RhVSb [F$\bar{4}$3m] was studied in optPBE-vdW, where its volume per atom equals 18.9 A^3/atom. Within r²SCAN, SnSi$_{4}$Ge$_{2}$C [Pm] ((001) in-plane biaxial strain of +2%) is found to have an a-axis lattice constant of 6.335 Å, a b of 3.855 Å, a c of 6.585 Å, a mass density of 4.009 g cm⁻³, a mean NN distance of 2.197 Å and a shortest Si–X distance (X in the first shell) of 1.889 Å. Within HSEsol, GaFeSi [F$\bar{4}$3m] (remark: doubtful: a missing or small moment may come from starting with too little spin, or none) is found to have a DOS within ~0.2 eV of E$_{F}$ of 0.601 states/eV per atom and a mean carrier speed at the Fermi energy of 5.880 10⁵ m/s. Within PET-MAD-S 1.6 (machine-learned potential), Sr$_{2}$SbH [P4/nmm] (remark: without LO-TO splitting) is found to have a top zone-centre optical mode of 945 cm-1. AgAuSr$_{2}$ [P4/mmm] was studied in PET-OMAD-S (machine-learned potential), where its Voigt–Reuss–Hill shear modulus equals 18.22 GPa, its VRH Young's modulus equals 46.95 GPa, its C$_{11}$ equals 61.23 GPa, its C$_{12}$ equals 25.90 GPa, its C$_{13}$ equals 25.21 GPa and its C$_{33}$ equals 58.27 GPa. Within LDA, ordered Cs$_{0.75}$K$_{0.25}$H [Cmmm] is found to have a formation energy per atom of -0.08 eV per atom. Within HSE06, AlAg$_{2}$Au$_{2}$ [I4/mmm] is found to have a calculated energy gap of 0.00 eV. CdAg$_{2}$SiS$_{4}$ [Pmn2$_{1}$] was studied in sX-LDA, where its calculated energy gap equals 1.88 eV. Experiment gives it a band gap of 2.56 eV (powder, diffuse reflectance). ferroelectric NaNO$_{2}$ was studied in HSE06, where its calculated energy gap equals 4.52 eV. When it is measured, the optical gap is 3.22 eV (77 K, optical absorption onset). Within r²SCAN, IrAgCs$_{2}$Cl$_{6}$ [P$\bar{3}$m1] is found to have a conduction-band effective mass of 1.45 mₑ. Within r²SCAN, HfTaSi [Fmmm] is found to have a mass density of 12.58 g cm⁻³, a mean NN distance of 2.655 Å, an a-axis lattice constant of 5.131 Å, a b of 8.788 Å, a c of 9.079 Å and an average distance from the Hf site to its 15 nearest neighbors of 3.081 Å. BeZn3S2Se2 [Amm2] was studied in HSE06, where its calculated energy gap equals 3.17 eV.